## ScAg2FeF7 (scandium silver iron fluoride) (space group Imma, no. 74)
DFT (r2SCAN) results
largest local magnetic moment (spin contribution): 3.730 μ_B

## H4MnO2Br2 (space group C2/m)
DFT (r2SCAN) results
remark: not the ground state
largest local magnetic moment (spin contribution): 4.543 μ_B

## MnLiPO4 (space group I-4, no. 82)
DFT (PBE) results
largest local magnetic moment (spin contribution): 4.855 μ_B
expt.: MnLiPO4 (olivine, Pnma): ordered moment 4.29 μB (for Mn)

## MgY2VO6 (magnesium yttrium vanadium oxide) (space group P21/c, no. 14)
PBE+U results
largest local magnetic moment (spin contribution): 0.990 μ_B

## Co3Pd2BiAs (cobalt palladium bismuth arsenide) (space group Fd-3m, no. 227)
DFT (PBE) results
largest local magnetic moment (spin contribution): 0.920 μ_B

## AlCrO2Cl2 (space group Pmm2, no. 25), [010] axis strained uniaxially by +1.5%
LDA+U results
largest local magnetic moment (spin contribution): 2.889 μ_B
energy relative to the unstrained structure: 2.349 meV/atom
uniaxial tensile stress (negative in compression): 3.387 GPa

## CdCl2-type NiCl2
DFT (PBEsol) results
largest local magnetic moment (spin contribution): 1.456 μ_B
expt.: ordered moment 2.11 μB (CdCl2 type, for Ni)

## KSr2V3O10 (space group P4/mmm)
PBE+U results
largest local magnetic moment (spin contribution): 0.000 μ_B

## KNa5NiO4 (potassium sodium nickel oxide) (space group Cc, no. 9)
DFT (r2SCAN) results
largest local magnetic moment (spin contribution): 1.540 μ_B

## RuLaSrBaO6 (space group R3, no. 146)
DFT (PBE) results
largest local magnetic moment (spin contribution): 1.552 μ_B

## Mg2VFeO5 (space group C2)
PBE+U results
largest local magnetic moment (spin contribution): 4.240 μ_B

## MnBi2Te4 (space group R-3m), -1.5% uniaxial strain along [11-20]
DFT-LDA results
largest local magnetic moment (spin contribution): 4.172 μ_B
energy relative to the unstrained structure: 1.214 meV/atom
uniaxial tensile stress (negative in compression): -0.876 GPa
expt.: unstrained MnBi2Te4 (R-3m): ordered moment 4.04 μB (for Mn, 10 K, neutron powder diffraction)

## VSe (space group Cmcm), +2.25% shear strain between [010] and [001]
DFT (PBEsol) results
largest local magnetic moment (spin contribution): 2.009 μ_B
energy relative to the unstrained structure: 2.996 meV/atom
τ: 2.542 GPa

## NiCrF5 (nickel chromium fluoride) (space group C2/c, no. 15)
DFT (r2SCAN) results
largest local magnetic moment (spin contribution): 2.880 μ_B

## Ba2MnMoO6 (barium manganese molybdenum oxide) (space group Fm-3m, no. 225), +4.5% isotropic strain within the (001) plane
PBE+U results
largest local magnetic moment (spin contribution): 4.421 μ_B
expt.: Ba2MnMoO6 (Fm-3m): ordered moment 3.87 μB (for Mn, in a non-collinear model, at 1.5 K, by neutron diffraction, on a powder)

## CaCo4O8 (calcium cobalt oxide) (space group R-3m, no. 166), [0001] axis strained uniaxially by -1%
DFT (PBE) results
largest local magnetic moment (spin contribution): 0.417 μ_B